Calculations on ZrTiGe (P4/nmm) with r²SCAN yield a maximum magnetic moment on an individual atom of 0.76 μ_B, a net magnetization of 0.19 T, an abs((N_↑ − N_↓)/(N_↑ + N_↓)) at E$_F$ of 12 % and a min(E$_{non}$-FM) − E$_{FM}$ of 1.6 meV per magnetic atom. With r²SCAN, we obtain for VMnCoGa (F$\bar{4}$3m) a maximum magnetic moment on an individual atom of 2.23 μ_B, a net magnetization of 0.00 T and an abs((N_↑ − N_↓)/(N_↑ + N_↓)) at E$_F$ of 95 %. In experiments on VMnCoGa (alloy, Fm-3m), the saturation moment per atom is 0.0925 μB (5 K, magnetization). With r²SCAN, we obtain for LiCr$_3$O$_8$ (R3) (remark: the magnetic order is undecided) a maximum magnetic moment on an individual atom of 2.27 μ_B, a net magnetization of 0.23 T and a min(E$_{non}$-FM) − E$_{FM}$ of 0.0 meV per magnetic atom. With r²SCAN, we obtain for V2CoH6 (Immm) a maximum magnetic moment on an individual atom of 1.31 μ_B, a net magnetization of 0.00 T and an abs((N_↑ − N_↓)/(N_↑ + N_↓)) at E$_F$ of 0.0 %. Calculations on ZnCrF$_4$ (C2/m) with r2SCAN+U yield a maximum magnetic moment on an individual atom of 3.12 μ_B, a net magnetization of 0.64 T and a min(E$_{non}$-FM) − E$_{FM}$ of 0.6 meV per magnetic atom. With r2SCAN+U, we obtain for CrVO5 (Cc) a maximum magnetic moment on an individual atom of 0.98 μ_B, a net magnetization of 0.17 T and a min(E$_{non}$-FM) − E$_{FM}$ of 3 meV per magnetic atom. Calculations on CsFeSbAs (I4/mmm) with r2SCAN+rVV10 yield a maximum magnetic moment on an individual atom of 2.94 μ_B, a net magnetization of 0.00 T, an abs((N_↑ − N_↓)/(N_↑ + N_↓)) at E$_F$ of 0.0 % and a min(E$_{non}$-FM) − E$_{FM}$ of -361 meV per magnetic atom. With HSE06, we obtain for Cr$_2$O$_3$F (Amm2) a maximum magnetic moment on an individual atom of 2.36 μ_B, a net magnetization of 0.98 T and a min(E$_{non}$-FM) − E$_{FM}$ of 2 meV per magnetic atom. With r²SCAN, we obtain for Ca2PbIrO6 (Pc) a maximum magnetic moment on an individual atom of 0.99 μ_B, a net magnetization of 0.00 T and a min(E$_{non}$-FM) − E$_{FM}$ of -107 meV per magnetic atom. Calculations on La3Co2N3 (I4/mmm) with r²SCAN yield a maximum magnetic moment on an individual atom of 1.44 μ_B, a net magnetization of 0.22 T, an abs((N_↑ − N_↓)/(N_↑ + N_↓)) at E$_F$ of 48 % and a min(E$_{non}$-FM) − E$_{FM}$ of 5 meV per magnetic atom. Calculations on VIBr (Pnma) with r²SCAN yield a maximum magnetic moment on an individual atom of 2.61 μ_B, a net magnetization of 0.40 T and a min(E$_{non}$-FM) − E$_{FM}$ of 2 meV per magnetic atom. Calculations on NaV$_2$Br$_2$Cl$_4$ (Pnn2) with r²SCAN yield a maximum magnetic moment on an individual atom of 2.21 μ_B, a net magnetization of 0.28 T, an abs((N_↑ − N_↓)/(N_↑ + N_↓)) at E$_F$ of 100 % and a min(E$_{non}$-FM) − E$_{FM}$ of 12 meV per magnetic atom.